Nb$_3$Ir [Pm-3n] | r²SCAN0 | volume 16.9 Å^3/atom; vs observed: volume = 16.89 Å³/atom (diffraction)
Cu2ZnGeSe4 [I-4] | RPBE | volume 23.5 Å^3/atom; vs observed: Cu2ZnGeSe4 (I-42m): volume = 21.73 Å³/atom (diffraction)